First-principles data

Crystal; Symmetry; Functional; Mean atomic volume [Å3/atom]; measured
Hf2CdN3; R-3m; r²SCAN+rVV10; 14.1; -
RhLa2As; R-3m; r²SCAN+rVV10; 27.4; -
CdAu3; I4/mmm; r2SCAN meta-GGA; 18.0; CdAu3 (P4/mmm): volume 17.46 Å³/atom (diffraction)
ordered K0.5Li0.5CoO2; R-3m; r²SCAN+rVV10; 9.3; -